{"formula": "Cd3CoS4", "sg": "#38", "xc": "GGA-PBE", "volume per atom [Å3/atom]": 24.0}
{"formula": "TaMoC2", "sg": "#166", "case": "pressurized to 9 GPa", "xc": "CHGNet 0.3.0 (machine-learned potential)", "volume per atom [Å3/atom]": 10.5}
{"formula": "TaNbC2", "sg": "P-6m2", "case": "+0.8% biaxial strain in the (0001) plane", "xc": "GGA-PBE", "volume per atom [Å3/atom]": 13.4}
{"formula": "HfWSi4", "sg": "#22", "xc": "GGA-PBE", "volume per atom [Å3/atom]": 14.9}
{"formula": "AlB3P4", "sg": "P-6m2", "xc": "PBE+D3(BJ)", "volume per atom [Å3/atom]": 18.0}
{"formula": "GeTi3O8", "sg": "#160", "case": "under biaxial strain of +3.6% in the (0001) plane", "xc": "GFN1-xTB (tight binding)", "volume per atom [Å3/atom]": 21.8}
{"formula": "Ba3In2O5F2", "sg": "#139", "xc": "r²SCAN", "volume per atom [Å3/atom]": 16.7}
{"formula": "In2Ga2SSe3", "sg": "P3m1", "case": "+1% uniaxial strain along [1-100]", "xc": "PBE+D3(BJ)", "volume per atom [Å3/atom]": 26.1}
{"formula": "ordered In0.5Al0.5N", "sg": "#156", "xc": "GGA-PBEsol", "volume per atom [Å3/atom]": 12.9}
{"formula": "ZrTaSi4", "sg": "#22", "xc": "GGA-PBE", "volume per atom [Å3/atom]": 15.6}
{"formula": "BeGeP2", "sg": "#122", "case": "-3% uniaxial strain parallel to [001]", "xc": "PET-OMat-S (machine-learned potential)", "volume per atom [Å3/atom]": 17.5}
{"formula": "K2NiF4-type Ba2ZrS4", "xc": "PET-OMAD-S (machine-learned potential)", "volume per atom [Å3/atom]": 27.1}
{"formula": "SbGaN2", "sg": "P3m1", "xc": "revPBE", "remark": "doubtful: it relaxed to a cell whose proportions differ from the given one's by over 8%", "volume per atom [Å3/atom]": 19.4}
{"formula": "ordered VS0.5Se1.5", "sg": "#156", "case": "under biaxial strain of -2% in the (0001) plane", "xc": "LDA", "remark": "doubtful", "volume per atom [Å3/atom]": 17.6}
{"formula": "In2AlSbAs2", "sg": "#156", "xc": "revPBE", "volume per atom [Å3/atom]": 30.7}
{"formula": "Si4Ge3C", "sg": "#215", "case": "-1% uniaxial strain parallel to [111]", "xc": "GFN1-xTB (tight binding)", "volume per atom [Å3/atom]": 19.4}
{"formula": "LaPt3Ga2", "sg": "#191", "case": "under biaxial strain of +1% in the (0001) plane", "xc": "r²SCAN", "volume per atom [Å3/atom]": 18.5}
{"formula": "CaSnO2", "sg": "#160", "xc": "GGA-PBE", "volume per atom [Å3/atom]": 17.5}
{"formula": "ordered Si0.5Sn0.5", "sg": "#186", "xc": "LDA", "remark": "doubtful", "volume per atom [Å3/atom]": 26.7}
{"formula": "ordered Hf0.75Zr0.25S0.75Se1.25", "sg": "#156", "xc": "PET-OMAD-S+D3(BJ) (machine-learned potential)", "volume per atom [Å3/atom]": 21.6}
{"formula": "ordered Sc0.75Ga0.25N", "sg": "#123", "xc": "r²SCAN", "volume per atom [Å3/atom]": 11.0}
{"formula": "TaMo2", "sg": "#69", "case": "under biaxial strain of -0.75% in the (001) plane", "xc": "EAM (force field)", "volume per atom [Å3/atom]": 16.1}
{"formula": "ordered GeS0.25Se0.75", "sg": "#74", "xc": "GGA-PBEsol", "volume per atom [Å3/atom]": 20.8}
{"formula": "HfNbCN", "sg": "#5", "xc": "r²SCAN", "volume per atom [Å3/atom]": 11.5}
{"formula": "SnZnO2", "sg": "#99", "case": "pressurized to 2 GPa", "xc": "r²SCAN+D3(BJ)", "volume per atom [Å3/atom]": 14.6}
{"formula": "LaPt2GeSi", "sg": "#25", "xc": "GGA-PBEsol", "volume per atom [Å3/atom]": 18.4}
{"formula": "Bi2Te", "sg": "#129", "case": "pressurized to 0.5 GPa", "xc": "PBE+D3(BJ)", "volume per atom [Å3/atom]": 29.7}
{"formula": "SrHfH6", "sg": "#166", "xc": "GGA-PBE", "volume per atom [Å3/atom]": 8.4}
{"formula": "ordered Sn1.5Si1.5C2", "sg": "#1", "xc": "GGA-PBEsol", "volume per atom [Å3/atom]": 16.1}
{"formula": "CdMnTe2", "sg": "#122", "xc": "MACE-MPA-0 (machine-learned potential)", "remark": "not the ground state", "volume per atom [Å3/atom]": 34.9}
{"formula": "Ag5InSbO6", "sg": "#149", "xc": "MACE-MPA-0 (machine-learned potential)", "volume per atom [Å3/atom]": 14.7}
{"formula": "cubic perovskite cesium lead trifluoride", "case": "+1% uniaxial strain parallel to [001]", "xc": "CHGNet 0.3.0+D3(BJ) (machine-learned potential)", "volume per atom [Å3/atom]": 23.2, "experimental value": "unstrained CsPbF3 (Pm-3m): volume = 22.12 Å³/atom (diffraction)"}